DFT results

C₃Hf₅NbTa [P3m1, No. 156] by MACE-MPA-0 (machine-learned potential) (remark: without LO-TO splitting) → highest zone-center phonon frequency 566 cm-1
GeNiO₂ [P1, No. 1] by PET-OMat-S (machine-learned potential) (remark: without LO-TO splitting) → highest zone-center phonon frequency 670 cm-1
BiIrO₈Tl₂ [Cmmm, No. 65] by SevenNet-l3i5 (machine-learned potential) (remark: without LO-TO splitting) → highest zone-center phonon frequency 658 cm-1
AuPt₄Ti₅ [P4/mmm, No. 123] by PBEsol (remark: without LO-TO splitting) → highest zone-center phonon frequency 292 cm-1
C₁₂H₁₂CrO₆ [R3, No. 146], at 1.5 GPa by rVV10 (remark: without LO-TO splitting) → highest zone-center phonon frequency 3159 cm-1
NbRu₂Ti₃ [P4/mmm, No. 123] by PBEsol (remark: without LO-TO splitting) → highest zone-center phonon frequency 344 cm-1
AgCl₆Na₂Rh [Fm3̄m, No. 225] by PET-OMAD-S (machine-learned potential) (remark: without LO-TO splitting) → highest zone-center phonon frequency 335 cm-1
La4Rh4AlIn [C2/m] by SevenNet-l3i5 (machine-learned potential) (remark: without LO-TO splitting) → highest zone-center phonon frequency 331 cm-1
Ca₅Ga₄Pb [P4/mmm, No. 123] by PET-OMat-S (machine-learned potential) (remark: doubtful: it relaxed to a cell whose proportions differ from the given one's by over 8%; without LO-TO splitting) → highest zone-center phonon frequency 170 cm-1
AlMgRu [Amm2, No. 38] by HSE06 (remark: without LO-TO splitting) → highest zone-center phonon frequency 442 cm-1
ClMoRuS₄ [P4/nmm, No. 129] by vdW-DF2 (remark: without LO-TO splitting) → highest zone-center phonon frequency 464 cm-1
GaO₄Sb [P1, No. 1] by PET-MAD-S 1.6+D3(BJ) (machine-learned potential) (remark: without LO-TO splitting) → highest zone-center phonon frequency 977 cm-1
Ir₇Pt [Fmm2, No. 42] by PET-OMat-S (machine-learned potential) (remark: without LO-TO splitting) → highest zone-center phonon frequency 189 cm-1
AgHg₂InS₄ [Pmn2₁, No. 31] by PBEsol (remark: without LO-TO splitting) → highest zone-center phonon frequency 309 cm-1
Cs₂I₆LiLu [Fm3̄m, No. 225] by PET-OMAD-S (machine-learned potential) (remark: without LO-TO splitting) → highest zone-center phonon frequency 187 cm-1
Na3PuO4 [Fmmm], +3.6% biaxial strain in the (001) plane, other dimensions held by PET-OMat-S (machine-learned potential) (remark: without LO-TO splitting) → highest zone-center phonon frequency 588 cm-1
Mn₃Se₆V [R3̄, No. 148] by SevenNet-0 (machine-learned potential) (remark: without LO-TO splitting) → highest zone-center phonon frequency 196 cm-1
Ba₂O₅P₂ [P4/mmm, No. 123] by PET-OMat-S (machine-learned potential) (remark: without LO-TO splitting) → highest zone-center phonon frequency 508 cm-1
Ag7Cu [P4/mmm] by MACE-MPA-0 (machine-learned potential) (remark: without LO-TO splitting) → highest zone-center phonon frequency 171 cm-1
wurtzite CdS [P63mc], -2% biaxial strain in the (10-10) plane by PBEsol (remark: without LO-TO splitting) → highest zone-center phonon frequency 303 cm-1; vs experiment: CdS (F-43m): highest zone-centre phonon = 246 cm⁻¹ (film, 4.1 nm, 100 K, in situ resonant Raman)
Cu2CdO4 [I41/a] by MACE-MPA-0 (machine-learned potential) (remark: without LO-TO splitting) → highest zone-center phonon frequency 554 cm-1
BiO₆PbSbSr [F4̄3m, No. 216] by PBEsol (remark: without LO-TO splitting) → highest zone-center phonon frequency 733 cm-1
1T-PtSe₂ [P3̄m1, No. 164], (0001) in-plane biaxial strain of +2.25% by LDA (remark: without LO-TO splitting) → highest zone-center phonon frequency 214 cm-1
HNbS₂ [R3m, No. 160] by HSE06+D3(BJ) (remark: without LO-TO splitting) → highest zone-center phonon frequency 1530 cm-1
Ba2FeZnN [P4/mmm] by HSE06 (remark: not the ground state; doubtful; without LO-TO splitting) → highest zone-center phonon frequency 661 cm-1
Sc2FeGa4Sn2 [I4/mmm] by r2SCAN (remark: without LO-TO splitting) → highest zone-center phonon frequency 284 cm-1
CrHfN₇Nb₅ [I4mm, No. 107] by MACE-MPA-0 (machine-learned potential) (remark: without LO-TO splitting) → highest zone-center phonon frequency 527 cm-1
Cu₃MnTe₄ [P4̄3m, No. 215] by LDA (remark: without LO-TO splitting) → highest zone-center phonon frequency 242 cm-1
Pb3HgSe4 [P1] by GFN1-xTB (tight binding) (remark: doubtful; without LO-TO splitting) → highest zone-center phonon frequency 191 cm-1
Cs2SiH6 [Fm-3m] by GAM (remark: without LO-TO splitting) → highest zone-center phonon frequency 1746 cm-1
Ag₅CuNi₄ [P4/mmm, No. 123] by PBEsol (remark: without LO-TO splitting) → highest zone-center phonon frequency 240 cm-1
InNb₂ [Cmcm, No. 63] by r2SCAN (remark: without LO-TO splitting) → highest zone-center phonon frequency 227 cm-1